Simulation summary

When zirconium mononitride (ZrN) (P6̄2m, no. 189) (ε_biax = +2.4% in the (0001) plane) is calculated with DFT (r2SCAN), the lowest optical phonon at the zone centre (negative if imaginary) is 118.0 cm⁻¹. When D019 MoCo₃ (P6₃/mmc, no. 194) is calculated with DFT (r2SCAN), the volume is 11.3 Å³ per atom. When MoCo3 (P63/mmc) is measured, the volume is 11.69 Å³/atom (diffraction).